DFT results

tetragonal Ga3P2Sb [I-4m2] / PET-OMAD-S (machine-learned potential) / formation energy: -0.26 eV/atom
monoclinic Cu3Al2InO6 [C2/m] / revPBE+D3 (remark: doubtful: it includes the strain energy of another functional's geometry) / formation energy: -1.66 eV/atom
trigonal InBNP [P3m1] / DFT-LDA / formation energy: -0.29 eV/atom
trigonal NiCuGa [P3m1] / PET-OMat-S (machine-learned potential) / formation energy: -0.04 eV/atom
cubic cesium magnesium fluoride [Pm-3m] / r2SCAN+D3(BJ) / formation energy: -3.49 eV/atom
beta-cristobalite-type GeO2 [I-42d] / r2SCAN+D3(BJ) (remark: doubtful: it includes the strain energy of another functional's geometry) / formation energy: -1.72 eV/atom; vs expt.: GeO2 (phase not stated): formation enthalpy -131.7 kcal/mol (298 K)
CsCl-type CaHg / DFT (PBEsol) / formation energy: -0.61 eV/atom; vs expt.: formation enthalpy -114 kJ/mol (298 K, Knudsen effusion mass spectrometry)
zinc-blende AlP [F-43m] / PBEsol+D3(BJ) / formation energy: -0.51 eV/atom; vs expt.: formation enthalpy -166.5 kJ/mol (single crystal, 298 K)
rhombohedral WSiC2 [R3m] / DFT (PBEsol) / formation energy: 0.30 eV/atom
trigonal InGaAlP3 [P3m1] / r2SCAN+D3(BJ) / formation energy: -0.51 eV/atom
tetragonal Ti2VC2N [I4mm] / DFT-LDA / formation energy: -1.21 eV/atom
trigonal GaAuPdSn [P3m1] / SevenNet-l3i5 (machine-learned potential) / formation energy: -0.35 eV/atom
defect chalcopyrite CdIn2Se4 [I-4] / DFT-LDA / formation energy: -0.53 eV/atom
trigonal HfTa3Al2C2 [P3m1] / DFT-LDA / formation energy: -0.63 eV/atom
tetragonal Ge2Si [I41/amd] / r2SCAN meta-GGA / formation energy: 0.02 eV/atom
B1 scandium antimonide / DFT (PBEsol) / formation energy: -0.98 eV/atom; vs expt.: formation enthalpy -224 kJ/mol (298 K, direct synthesis calorimetry)
hexagonal Ag3Rh [P-6m2] / DFT-LDA (remark: doubtful: it includes the strain energy of another functional's geometry) / formation energy: 0.15 eV/atom
hexagonal ScAuGe [P63mc] / PET-OMAD-S (machine-learned potential) / formation energy: -0.80 eV/atom
rhombohedral RbO3Cl [R3m] / SevenNet-l3i5 (machine-learned potential) (remark: doubtful: it relaxed to a cell whose proportions differ from the given one's by over 8%) / formation energy: -0.74 eV/atom; vs expt.: formation enthalpy -392.4 kJ/mol (298 K)
GaAlP2 [P3m1] / DFT (PBEsol) / formation energy: -0.48 eV/atom
trigonal AgCuSn2 [P-3m1] / r2SCAN meta-GGA / formation energy: 0.05 eV/atom
trigonal TaMoCAs [P3m1] / r2SCAN meta-GGA / formation energy: -0.20 eV/atom
trigonal TaNbSi [P3m1] / r2SCAN meta-GGA / formation energy: -0.05 eV/atom
rhombohedral ordered Sc0.25In0.5Ga0.25N [R-3m] / PET-OMAD-S+D3(BJ) (machine-learned potential) / formation energy: -0.56 eV/atom